α-gallium oxide [R-3c, rhombohedral]
functional: DFT-PBEsol
mean high-frequency relative permittivity: 4.373
directionally averaged long-wavelength refractive index: 2.091
birefringence n∥ − n⊥ relative to the optic axis: -0.030
observed: electronic permittivity 3.69 (α, corundum); Ga2O3 (R-3c): refractive index 2.01 (film, 269 nm, at 633 nm, spectroscopic ellipsometry)

Na3TaS4 (sodium tetrathiotantalate) [P-43m, cubic], neutral sulfur-site vacancy (VS), 32-atom simulation cell
functional: DFT-HSE06
calculated highest occupied to lowest unoccupied eigenvalue gap: 2.307 eV

InGaSeTe [Cm], sheet, 2 layers
functional: rev-vdW-DF2
remark: doubtful
EA: 4.67 eV

MnP-type nickel germanide, (1 0 0) surface, film thickness 10.6 Å
functional: DFT-PBE
mean density of states in a window of roughly ±0.2 eV centred on EF: 0.437 states/eV per atom

InAlP2 [Pmc2_1, orthorhombic]
functional: SevenNet-l3i5 (machine-learned potential)
V/N: 23.6 Å³/atom

dolomite-type SrB2SnO6, bismuth-on-tin substitution (BiSn), 1-in-4 replacement
functional: DFT-PBE
total spin magnetic moment of the cell: 1 μB
maximum spin magnetic moment on a single atom: 0.109 μB

SnSi2Ge3 [Cmc21]
functional: DFT-r2SCAN
V/N: 23.4 Å³/atom

GeSb2S2Te2 [R3m, rhombohedral]
functional: r2SCAN+rVV10
remark: doubtful: it includes the strain energy of another functional's geometry
formation energy from the elements: -0.14 eV per atom

Cr2CO [P-6m2, hexagonal]
functional: PET-MAD-S 1.6 (machine-learned potential)
elastic stiffness c44: 209.9 GPa
νH: 0.250
polycrystalline longitudinal elastic wave velocity vl: 8.909 km/s
speed of sound (shear waves, polycrystal): 5.141 km/s
θD^el: 837.2 K

GaS (gallium(II) sulfide), neutral sulfur-site vacancy (VS) in a sheet, 36-atom simulation cell
functional: HSE06@PBE
remark: doubtful
VBM depth below vacuum: 6.16 eV

Ga2AlP2As [P3m1]
functional: DFT-r2SCAN
harmonic average of the effective mass of holes over crystal directions: 0.218 m_e

In2Ga2SSe3 [P3m1, trigonal], neutral sulfur-on-selenium antisite defect (SSe) (site 1 of 3), -0.5% biaxial (0001) strain, 32-atom supercell, elemental reference states
functional: PBE+D3(BJ)
remark: doubtful
energy of formation: -0.35 eV

Li7Sn2 [Cmmm, orthorhombic]
functional: DFT-r2SCAN
V/N: 17.7 Å³/atom
observed: volume 17.84 Å³/atom (diffraction)

Hf2ZrTiO8 [Pm, monoclinic], neutral oxygen-site vacancy (VO) (next to 1 Hf and 2 Zr), supercell size: 24 atoms, reference: pure elements
functional: DFT-PBEsol
energy of formation: 5.91 eV

Pt4TeS3Se4 [P3], neutral Pt-on-Se antisite (site 2 of 2), 36-atom cell, from the pure elements
functional: rev-vdW-DF2
remark: doubtful: it includes the strain energy of another functional's geometry
energy of formation: 0.81 eV

CoCu [P-6m2, hexagonal]
functional: RPBE
magnetization M: 0.80 μB/atom

HfTi4N5 [Immm, orthorhombic]
functional: DFT-PBEsol
formation energy from the elements: -1.94 eV per atom

InGa3As2Sb2 [Cm]
functional: SevenNet-0 (machine-learned potential)
formation energy from the elements: -0.21 eV per atom

Hf2ZrCN2 [Imm2], neutral Zr vacancy, 30-atom cell, from the pure elements
functional: DFT-PBEsol
energy of formation: 4.58 eV

LiI (lithium iodide), (110)-oriented film, approx. thickness 10 Å, Na instead of the outermost Li
functional: DFT (LDA)
EA: 2.22 eV

W2MoS6 [Cm, monoclinic], 2D sheet, 1L nanosheet
functional: PET-OMAD-S+D3(BJ) (machine-learned potential)
energy of cleavage: 0.90 J m-2

WMo2Si6 [C222]
functional: DFT-PBE
V/N: 13.6 Å³/atom

TiReSi [P-62m, hexagonal], neutral titanium-site vacancy (VTi), supercell size: 27 atoms, reference: pure elements
functional: WC
remark: doubtful: it includes the strain energy of another functional's geometry
energy of formation: 4.85 eV

Si3GeO8 [Cmmm, orthorhombic], bismuth-on-silicon substitution (BiSi) (site 2 of 2), 1-in-6 replacement
functional: DFT-r2SCAN
total spin magnetic moment of the cell: 0.981 μB
maximum spin magnetic moment on a single atom: 0.179 μB

In3AlO6 [R3, rhombohedral]
functional: DFT-PBEsol
formation energy from the elements: -1.95 eV per atom

NaLiTaNbO6 [R3, rhombohedral]
functional: SevenNet-l3i5 (machine-learned potential)
elastic stiffness c44: 35.86 GPa
Γ-point frequency of the computational cell's topmost phonon branch: 886.0 cm-1
enthalpy of mixing ΔH_mix from the R3 end members NaLiTa2O6 and NaLiNb2O6: 1.853 meV atom⁻¹
νH: 0.274
polycrystalline longitudinal elastic wave velocity vl: 5.205 km/s
speed of sound (shear waves, polycrystal): 2.904 km/s

Fe3Co [P4/mmm]
functional: DFT-PBEsol
cell parameter a: 3.967 Å
unit-cell parameter c: 2.789 Å

Co2C (dicobalt carbide) [Pnnm, orthorhombic], (0 0 1) surface, film thickness 5.7 Å
functional: RPBE
remark: doubtful: it includes the strain energy of another functional's geometry
surface formation energy: 3.09 J m-2

Al2NP [R3m, rhombohedral], (11-20) surface, film thickness 7.0 Å
functional: DFT-HSE06
calculated band gap Eg: 2.19 eV

NbW [Cmme, orthorhombic], (0 1 0) surface, film thickness 4.5 Å
functional: PET-OMAD-S (machine-learned potential)
surface formation energy: 2.76 J m-2

FeO (iron(II) oxide) [P4_2/mmc, tetragonal], (1 0 1) surface, film thickness 4.8 Å
functional: DFT-PBEsol
remark: not the ground state
calculated band gap Eg: 0.00 eV

NiCu3 [C2/m], (010) surface, 7.5 Å film
functional: DFT-PBEsol
⟨dNN⟩: 2.424 Å
vertical distance between the film's topmost and bottommost nuclei: 6.151 Å
shortest interatomic distance d_min: 2.355 Å